DFT results

TbAs3Te6 in P21/m, interstitial H by r²SCAN+rVV10, against HSE06's band edges (remark: 4f levels left out) → donor CTL below the CB minimum 0.34 eV, acceptor ionization energy 0.12 eV, deepest defect level measured from the nearest band edge 0.12 eV
Ag1 Cd2 In1 S4(010) surface in #8 by RPBE (remark: relaxed again to a volume 9% larger than its try's) → C adsorption energy (RPBE) 4.46 eV
brannerite-type CeTi$_{2}$O$_{6}$ by r²SCAN → formation energy per atom -3.45 eV per atom; vs expt.: formation enthalpy -2949 kJ/mol (298 K, oxide melt drop solution calorimetry)
Cr2 Li3 O6 V1 in #12 by r²SCAN+U → volumetric mass density 4.27 g/cc, E$_{hull}$ (compound itself excluded from the hull) 2 meV per atom